DFT results

Formula, Symmetry, Case, Method, Calculated lowest direct bandgap [eV], lab value
Mg2AsI, R3m, "(11-20) surface, 6.6 Å film", GLLB-SC, 3.362, -
Ga2AlPAs2, Imm2, "(010) surface, 18.0 Å film", GLLB-SC, 2.222, -
Bi₂O₃, P4̄2₁c, "(001) facet, film thickness 5.5 Å", DFT-PBEsol, 2.522, "bulk Bi2O3 (β, tetragonal, P-421c): band gap 2.58 eV"
Pb₅S₃Se₂, R3̄m, "(112̄0) facet, film thickness 8.5 Å", DFT-PBEsol, 1.201, -
HfZrS₄, C2/m, "freestanding sheet, 2-layer", HSE06@PBE, 2.003, -
gamma-GaSe, R3m, -, PBE0@PBE, 1.951, band gap 2.0 eV
TiSiO₄, Imm2, "(110) facet, film thickness 4.9 Å", DFT-HSE06, 1.706, -
GaAlS₃, Cm, "(010) facet, film thickness 3.6 Å", PBE+D3(BJ), 1.401, -
chalcopyrite AgGaSe₂, I4̄2d, "(110) facet, film thickness 4.2 Å", PBE0@PBE, 4.086, "bulk AgGaSe2 (chalcopyrite, I-42d): band gap 1.8 eV (298 K, direct)"
AgCuS, Pnma, "(010) facet, film thickness 5.9 Å", DFT-r2SCAN, 1.964, "bulk AgCuS (room-temperature orthorhombic (beta), Cmc21): band gap 1.25 eV (powder, 300 K, diffuse reflectance)"
YCl₃, C2/m, "freestanding sheet, 1L nanosheet", vdW-DF-cx, 4.893, -
SnSiO₄, C222₁, -, DFT-PBEsol, 3.022, -
GeSiO₄, P2/c, "(001) facet, film thickness 9.3 Å", HSE03, 4.724, -
InB₂N₃, R3̄c, "freestanding sheet, 1L nanosheet", HSE06@PBE, 4.331, -
GaAlN₂, -, "(112̄0)-oriented film, thickness ≈ 8 Å, In substituted for the outermost Ga", DFT-PBE, 1.437, -
o-HfO₂, Pca2₁, "(100) facet, film thickness 7.8 Å", HSE06@PBE, 5.850, bulk HfO2 (phase not stated): smallest direct gap 5.9 eV
ZnSnS₂, R3m, "freestanding sheet, 1L nanosheet", PBE0@PBE, 3.515, -
wurtzite CdS, P63mc, "(11-20) surface, 10.5 Å film", SCAN, 2.074, "bulk CdS (wurtzite, P63mc): band gap 2.42 eV (at Γ)"
LiNbO3-type ZnGeO₃, R3c, -, PBEsol+D3, 1.647, -
Sn2SSe, R-3m, "(11-20) surface, 8.4 Å film", DFT-HSE06, 1.559, -
Ge3Si, R3m, -, PBE+D3, 0.569, -
WMoS₄, Cm, -, DFT (LDA), 1.554, "WMoS4 (alloy, P63/mmc): smallest direct gap 1.85 eV (photoluminescence)"
InTe, R3m, "sheet, 3 layers", HSE06@PBE, 1.230, "InTe (P63/mmc): band gap 2.1 eV (film, 1 layer, scanning tunnelling spectroscopy)"
PbZnSSe, P6₃mc, -, HSE06@PBE, 1.950, -
4H-SiC, P63mc, "(10-10) surface, 10.7 Å film, hydrogen-capped", DFT-HSE06, 3.616, "bulk SiC (3C, F-43m): smallest direct gap 6.0 eV (298 K)"
anhydrite (CaSO₄), Cmcm, "(001) facet, film thickness 7.0 Å", r²SCAN+D3(BJ), 6.880, -
Al₅PAs₄, Imm2, -, HSE06+D3(BJ), 2.107, -
BeSiP2, -, "(11-20) film, about 11 Å thick (on the ordered crystal's own axes), with Sb for the outermost P", optB88-vdW, 0.826, -
HfSnO₄, P2₁/c, "(001) facet, film thickness 5.3 Å", DFT-PBEsol, 2.474, -
α-quartz GeO₂, P3₂21, "(0001) facet, film thickness 9.5 Å", rSCAN, 4.043, "bulk GeO2 (hexagonal, quartz type, P3121): band gap 6.6 eV"
wurtzite ZnS, -, "(101̄0) facet, film thickness 6.7 Å", DFT-PBEsol, 2.275, "bulk ZnS (2H, P63mc): band gap 3.91 eV (2 K, gap at Gamma)"
In3Al3P3Sb2As, P31m, -, B3LYP, 0.841, -